CsCdTlF₄ [I4mm] | DFT (r2SCAN) (remark: doubtful: two programs disagree under PBEsol; without LO-TO splitting) | maximum zone-center phonon frequency (no LO-TO splitting) 410 cm^-1
NiWSe₄ [P2/c] | DFT (LDA) | electronic DOS in a window of about ±0.4 eV centered on the Fermi energy 0.664 states/eV per atom
MgPb₂SnTeS₃ [Pm] | DFT-PBEsol | formation enthalpy -0.63 eV per atom
MnNi₇ [Fm3̄m] | DFT (r2SCAN) | mass per unit volume 8.931 g/cm^3 | mean distance to the closest neighbouring atom 2.483 Å | lattice constant a 7.023 Å | mean Mn-site bond distance (CN = 12) 2.483 Å
Ba₄As₂HBr [R3̄m] | LDA (VWN) | harmonic mean of the directional hole effective masses 1.526 m_e
Mg₆SiAl [P4/mmm] | PET-MAD-S 1.6 (machine-learned potential) | VRH shear modulus G 31.06 GPa | Young's modulus (Voigt–Reuss–Hill average) 76.92 GPa | elastic stiffness coefficient c11 81.75 GPa | elastic stiffness coefficient c12 35.05 GPa | elastic stiffness coefficient c13 29.48 GPa | elastic stiffness coefficient c33 89.31 GPa
Ga2Te5 [I4/m], -1.2% uniaxial strain along [001] | hybrid DFT (HSE06) | theoretical E_gap 1.66 eV [expt.: Ga2Te5 (I4/m): smallest direct gap 1.36 eV (film, optical absorption corrected for scattering)]
wurtzite GaP, +1.5% (112̄0) biaxial strain | PET-OMAD-S (machine-learned potential) | V/N 20.5 Å3/atom [expt.: unstrained GaP (F-43m): volume 20.24 Å³/atom (diffraction)]
Ti4PdAg [Cmmm] | hybrid DFT (HSE06) | theoretical E_gap 0.00 eV
Ca₂Ge₃O₈ [C2/m] | DFT-PBEsol | lowest zone-centre optic mode frequency (negative when imaginary) 138.0 cm^-1 | relative permittivity εr (electronic contribution, averaged over directions) 3.687 | orientationally averaged refractive index in the long-wavelength limit 1.920
ScPdSi [P-6m2] | vdW-DF | electronic DOS in a window of about ±0.4 eV centered on the Fermi energy 0.455 states/eV per atom
Hf₄CoAg [P4/mmm] | DFT (LDA) | formation enthalpy -0.22 eV per atom
BaPtGe₃ [I4mm] | HISS+SOC | V/N 21.2 Å3/atom [expt.: volume 21.31 Å³/atom (293 K, diffraction)]
Hf2CuRh [P4/mmm] | WC | electronic DOS in a window of about ±0.2 eV centered on the Fermi energy 0.981 states/eV per atom | average band velocity magnitude at EF 3.478 10⁵ m/s
In3Al2N2P3 [R3m], +2.4% uniaxial strain along [1-100] | r2SCAN+D4 | V/N 19.3 Å3/atom
GaBP₂ [P4̄m2] | mBJ | harmonic mean of the directional hole effective masses 0.303 m_e
Ti₆AgSb₂ [P6̄2m] | DFT (r2SCAN) | V/N 18.4 Å3/atom
YOs₂Al₂B [P4/mmm] | hybrid DFT (HSE06) | lowest zone-centre optic mode frequency (negative when imaginary) 66.84 cm^-1
Ag₃AuSe₂ [R3̄c], at the lattice parameters of Na₃AuSe₂ | DFT-PBEsol | lowest zone-centre optic mode frequency (negative when imaginary) -32.95 cm^-1
CsLi₂Cl₃ [Immm] | hybrid DFT (HSE06) | lattice constant a 4.520 Å | lattice parameter b 5.264 Å | c-axis lattice parameter 12.45 Å | mass per unit volume 2.838 g/cm^3 | mean distance to the closest neighbouring atom 2.592 Å | mean interatomic distance between cesium and its 8 nearest neighbouring atoms 3.557 Å
Sb2AlP2As [P-3m1] | PET-OMat-S (machine-learned potential) (remark: without LO-TO splitting) | maximum zone-center phonon frequency (no LO-TO splitting) 258 cm^-1
Ru₂Al₃ [I4/mmm], +2.25% [100]/[001] shear strain | DFT-PBEsol (remark: without LO-TO splitting) | maximum zone-center phonon frequency (no LO-TO splitting) 411 cm^-1
CsHO [Cmc2₁], -3% (001) biaxial strain | G0W0+BSE | lowest direct exciton binding energy 0.693 eV | n at 589 nm including e–h interaction 1.789
Si₂CSn [Fmm2], -1.5% (010) biaxial strain | BEEF-vdW | strain-induced change in total energy 5.676 meV per atom | mean in-plane stress (negative in compression) -3.183 GPa